At the r2SCAN level, a thin film exposing the (110) face of AgPb (~13 Å thick) shows a calculated band-gap energy of 0.00 eV.

At the r2SCAN level, the (110) LiAsSe2 surface (C2/m) (film thickness 10.8 Å) (remark: doubtful: the cells may differ in a second way, such as a distortion that only some of them made, so their differences needn't come from the stated change) shows a calculated band-gap energy of 1.16 eV. When bulk LiAsSe2 (Cc) is measured, the band gap is 1.11 eV (powder).